Calculated properties

When TiO2-II (Pbcn) (-3% uniaxial strain along [010]) is calculated with PBE, the V/N is 10.4 Å3/atom. Experiment gives unstrained TiO2 (P42/mnm) a volume of 10.41 Å³/atom (diffraction).

When titanium tin sulfide (TiSnS$_{4}$) (Imma) (-0.5% uniaxial strain along [010]) is calculated with SevenNet-l3i5 (machine-learned potential), the V/N is 22.5 Å3/atom.

When O$_{8}$Si$_{2}$Sr$_{2}$V (P4bm) is calculated with PBE+U, the V/N is 14.1 Å3/atom.

When zirconium tantalum tungsten nitride (ZrTa$_{2}$WN$_{4}$) (Cmmm) (at 3 GPa) is calculated with r2SCAN, the V/N is 10.7 Å3/atom.